Experiment gives ZnS0.4Se0.6 (alloy, F-43m) a band gap of 2.83 eV (film, optical transmittance). According to r2SCAN+D4, Zn₅S₂Se₃ [#160] has a calculated direct band gap of 1.938 eV.
At the evGW0@r2SCAN level, Cd3ZnSe3Te [Pm] shows a calculated direct band gap of 1.755 eV.
According to PBEsol, Al₇PSb₆ [#119] has a calculated direct band gap of 0.792 eV.
According to r2SCAN+rVV10, ottemannite Sn₂S₃ (-1.5% biaxial strain in the (001) plane, other dimensions held) has a calculated direct band gap of 0.914 eV.
In experiments on MgBr2 (P-3m1), the band gap is 8.2 eV. At the r2SCANh level, MgBr₂ [#186] shows a calculated direct band gap of 5.857 eV.
At the B3PW91 level, SnZrO₄ [#119] (+2.4% biaxial strain in the (001) plane, other dimensions held) shows a calculated direct band gap of 5.072 eV.
At the HSE06 level, Rb2HgSe2 [I4/mmm] shows a calculated direct band gap of 2.662 eV.
At the HSE06 level, CaGe₄O₉ [#5] (+1% biaxial strain in the (010) plane, other dimensions held) shows a calculated direct band gap of 5.037 eV.
At the HSE06 level, ZnMg₃Se₄ [#215] (at 10 GPa) shows a calculated direct band gap of 3.826 eV.
At the r2SCAN level, GaO [#139] shows a calculated direct band gap of 2.104 eV.
In experiments on Al0.75Ga0.25N (alloy, wurtzite, P63mc), the band gap is 5.25 eV (film, 300 K, deep-UV photoluminescence). According to evGW0@PBEsol, Al₃GaN₄ [#38] (+1% uniaxial strain along [100]) has a calculated direct band gap of 4.664 eV.
At the HSE06 level, BiInO₄ [#63] shows a calculated direct band gap of 1.662 eV.